Simulation summary

[vdW-DF3-opt1] V2Mo5 (space group C2/m), (001) surface, 13.6 Å film: work function = 3.99 eV
[r2SCAN meta-GGA] TiRhGe (space group P63/mmc, No. 194): formation energy = -0.78 eV/atom
[DFT (PBEsol)] Sr2PtZn (space group Amm2), (010) surface, 8.9 Å film: surface energy = 0.66 J/m2
[DFT-LDA] Y2Ni6B (space group Fm-3m): computed band gap = 0.00 eV
[EV93] V2O3 (vanadium(III) oxide) (space group C2/m, No. 12), (100) surface plane, 19.9 Å thick layer: work function = 4.31 eV [expt.: V2O3 (R-3c): work function = 4.9 eV (photoemission spectroscopy)]
[MACE-MPA-0 (machine-learned potential)] CsAsH (space group C2/m, No. 12), neutral As vacancy (V_As), 54-atom simulation cell, with respect to the elemental phases (remark: doubtful: it relaxed to a cell whose proportions differ from the given one's by over 8%): formation energy = 1.21 eV
[DFT (PBEsol)] Rh8Pt3 (space group C2/m, No. 12), neutral Rh vacancy (V_Rh) (site 1 of 4), Rh-rich limit, 33-atom supercell: formation energy = 1.50 eV
[r2SCAN meta-GGA] RhGe4 (space group P3121, No. 152): lattice constant a = 6.216 Å, lattice constant c = 7.829 Å, density = 7.481 g/cm³, mean distance to the nearest neighbour = 2.540 Å, shortest distance between two atoms = 2.516 Å [expt.: a = 6.191, c = 7.808 Å (290 K, X-ray diffraction), density = 7.56 g/cm³ (calculated from X-ray cell)]